Computed values

Calculations on ordered Mg₀.₅Zn₀.₅O (R3m, rhombohedral) (+2.4% uniaxial strain along [11-20]) with GW (G₀W₀@PBE) yield a calculated electronic band gap of 3.13 eV. In the lab, Mg0.5Zn0.5O (alloy, P63mc) shows a band gap of 4.5 eV (film). With PBEsol, we obtain for Mg4GeSiO8 (P3m1) (-0.8% uniaxial strain along [0001]) a hole effective mass mh* harmonically averaged over directions of 3.443 m0, an elastic strain energy of 0.705 meV atom⁻¹ and a σ (uniaxial, tension positive) of -2.403 GPa. With PBE, we obtain for zinc-blende CdSe (F-43m) a volume per atom of 29.8 Å³ per atom. In experiments on CdSe (P63mc), the volume is 28.05 Å³/atom (diffraction). Calculations on Au₂InLa (Fm-3m, cubic) (on the lattice of TbAu2In) with PBEsol yield an average distance from each atom to its closest neighbor of 2.987 Å and a La-site bond length averaged over the 8 nearest neighbours of 2.987 Å. Calculations on magnesium gallate (R3m, rhombohedral) with r²SCAN yield a shear sound speed (polycrystalline) of 4.116 km s⁻¹ and a θD^el of 629.8 K. With MACE-MPA-0 (machine-learned potential), we obtain for YZn₂ (Fd-3m, cubic) a ΔEf of -0.35 eV atom⁻¹. In experiments on YZn2 (Imma), the formation enthalpy is -143.8 kJ/mol (powder, 298 K, zinc vapour pressure by dew point). With PW91, we obtain for Ni2CuAl3 (P4mm) (+0.8% uniaxial strain along [001]) a volume per atom of 12.8 Å³ per atom. With PBE0@PBE, we obtain for AlB₇N₆P₂ (Cm, monoclinic) (at 3 GPa) a calculated electronic band gap of 2.15 eV. With PBE, we obtain for ordered Si₀.₅Sn₀.₅ (C2/c, monoclinic) (-1% biaxial strain in the (001) plane) a volume per atom of 27.1 Å³ per atom. Calculations on alpha-lead(II) oxide with r2SCAN+rVV10 yield a volume per atom of 19.9 Å³ per atom. In experiments on it, the volume is 19.68 Å³/atom (77 K, diffraction). Calculations on Nb₂S₈TiV (Cm, monoclinic) (+2% biaxial strain in the (001) plane) with PBEsol yield a density of electronic states g(E) within roughly 0.4 eV on either side of the Fermi level of 0.479 states/eV per atom, an electron spin polarization in an energy window around EF of 21.66 %, a largest on-site spin moment of 0.878 μ_B, an elastic strain energy of 8.402 meV atom⁻¹ and an average in-plane stress (tensile positive) of 3.133 GPa. Calculations on copper diphosphide (P2₁/c, monoclinic) (+2.4% uniaxial strain along [010], other dimensions held) with HSE06+D3(BJ) yield a calculated Eg^dir of 1.511 eV. Calculations on Ge3N4 (P31c) (-1.6% biaxial strain in the (0001) plane) with PBEsol yield a volume per atom of 12.2 Å³ per atom. Calculations on CuPt-ordered In₀.₅Al₀.₅P with PBEsol (remark: without LO-TO splitting) yield an ω_max(Γ) of 418 cm^-1. Calculations on AlC₂Ta₃ MAX phase (-1% uniaxial strain along [0001]) with r²SCAN yield a calculated electronic band gap of 0.00 eV. With WC, we obtain for HfMnO₆Sr₂ (P4/mmm, tetragonal) (on the lattice of Sr2HfTiO6) a total magnetic moment per atom of 0.30 μB/atom. Calculations on Br₆Cs₂MgPb (Pmm2, orthorhombic) with LDA (remark: without LO-TO splitting) yield an ω_max(Γ) of 307 cm^-1. Calculations on Zn6S5Te (P3m1) with revPBE yield a volume per atom of 22.7 Å³ per atom. With PBEsol, we obtain for diniobium carbide (P-3m1, trigonal) (-0.5% biaxial strain in the (0001) plane) a volume per atom of 13.7 Å³ per atom. With PBEsol, we obtain for NbO₆Pb₂Ti (P4/mmm, tetragonal) a density of electronic states g(E) within roughly 0.2 eV on either side of the Fermi level of 0.242 states/eV per atom. With PET-OMat-S (machine-learned potential), we obtain for Cs₂F₆MoNa (Fm-3m, cubic) (+2.4% biaxial strain in the (111) plane, other dimensions held) (remark: without LO-TO splitting) an ω_max(Γ) of 458 cm^-1. With PBE+U, we obtain for B₂Fe₂Na₂O₇ (P-31c, trigonal) a ΔEf of -2.24 eV atom⁻¹. With PBEsol, we obtain for Co₂Cu₂IrPt (P3m1, trigonal) (+0.5% uniaxial strain along [0001]) a density of electronic states g(E) within roughly 0.4 eV on either side of the Fermi level of 1.016 states/eV per atom, an electron spin polarization in an energy window around EF of -45.32 %, a largest on-site spin moment of 1.740 μ_B, an elastic strain energy of 0.286 meV atom⁻¹ and a σ (uniaxial, tension positive) of 1.638 GPa. With r²SCAN, we obtain for a sheet of TiSe2 (on the lattice of SnSe2) an ionization energy of 5.98 eV.